At the DFT (LDA) level, PbTaNb2O6 [Amm2] shows an average volume per atom of 12 Å³/atom.
At the vdW-DF-cx level, AuLiZn2 [Fm-3m] shows an average volume per atom of 15 Å³/atom.
At the DFT (r2SCAN) level, defect chalcopyrite ZnGa2S4 (uniaxial strain ε = +0.5% along [100]) shows an average volume per atom of 21 Å³/atom.
At the DFT-PBEsol level, ZrSi5N8 [I-4] (remark: doubtful) shows a hole effective mass (harmonic mean over directions) of 1.579 m₀.
At the DFT-PBEsol level, NaZnO4 [P2/m] shows a theoretical energy band gap of 0.0 eV.
According to DFT-PBE, Mo2Co [Fm-3m] (at 1.5 GPa) has an average DOS within approximately ±0.2 eV of the Fermi level of 1.262 states/eV per atom.
At the DFT-PBE level, Pt3ZnO4 [Pm-3n] (constrained to the Pd3ZnO4 lattice) shows an average nearest-neighbor distance ⟨dNN⟩ of 2.089 Å and an average Pt-site bond length (4 nearest neighbors) of 2.032 Å.
At the DFT (r2SCAN) level, D022 NbAl3 (6 GPa) shows an average DOS within approximately ±0.2 eV of the Fermi level of 0.109 states/eV per atom.
At the DFT-PBEsol level, W2MoN3 [P-6m2] (-3% uniaxial strain along [1-100]) shows a strain averaged over the two transverse directions of 0.752 %.
According to PBE+D3(BJ), TiZrS4 [P3m1] (+0.75% uniaxial strain along [11-20]) has a strain energy Es of 0.409 meV atom⁻¹ and a uniaxial stress (tension positive) of 0.968 GPa.
At the DFT (LDA) level, MoIrSiGe [Pmm2] (3 GPa) shows an average DOS within approximately ±0.4 eV of the Fermi level of 0.537 states/eV per atom.
At the HSE06@PBE level, NaLiClBr [R3m] shows a theoretical energy band gap of 5.6 eV.
At the DFT-PBE level, Pb2HfTiO6 [I4/m] shows an average volume per atom of 13 Å³/atom.
In experiments on unstrained Ca4Al6O13 (sodalite type, I-43m), the density is 2.5 g/cm³ (single crystal, directly measured density). According to DFT-PBE, Ca4Al6O13 [I-43m] ((001) in-plane biaxial strain of -2%) has a density of 2.568 g/cm^3, an average nearest-neighbor distance ⟨dNN⟩ of 1.874 Å, a min. Al–1NN distance of 1.763 Å, a longest Al bond length in the first coordination shell of 1.767 Å and a lattice strain Δd/d0 of the (001) planes of 2.186 %.
At the DFT (LDA) level, rocksalt SnAs shows a ΔEf of -0.1 eV/atom.
According to DFT (r2SCAN), ZnCdGeSiO6 [R3] (uniaxial strain ε = +3% along [0001]) has an average volume per atom of 10 Å³/atom.
According to DFT-PBE, TiNbCo6 [P63/mmc] has an a of 5.141 Å and a length of lattice vector c of 8.375 Å.
As measured, InGaO3 (β-Ga2O3 type, C2/m) has a band gap of 3.3 eV (approximate). According to HSE06@PBE, InGaO3 [Cm] has a theoretical direct gap Eg,dir of 3.116 eV.
At the DFT-PBE level, Mg3CdSnSiO8 [R3m] shows an average electron effective mass of 0.30 m₀.
Measurements on unstrained ScAlO3 (Pnma) find a volume of 9.30 Å³/atom (293 K, diffraction). According to DFT (LDA), ScAlO3 [C2/m] ((001) in-plane biaxial strain of +1.5%) has an average volume per atom of 10 Å³/atom.
According to DFT-PBE, ZnTiCO [R3m] has a lowest Γ-point phonon frequency excluding acoustic modes (imaginary reported as negative) of 135.2 1/cm.
According to vdW-DF, PbSnO3 [P4mm] has a lowest Γ-point phonon frequency excluding acoustic modes (imaginary reported as negative) of -43.98 1/cm.
At the DFT (r2SCAN) level, Mg14AgSb [P-6m2] (under uniaxial strain of +2% in the [0001] direction, other dimensions fixed) shows an average DOS within approximately ±0.4 eV of the Fermi level of 0.351 states/eV per atom, a strain energy Es of 2.265 meV atom⁻¹ and a uniaxial stress (tension positive) of 1.677 GPa.
According to PBE+D3(BJ), In4TeSeS2 [P3m1] has a lowest Γ-point phonon frequency excluding acoustic modes (imaginary reported as negative) of 12.45 1/cm.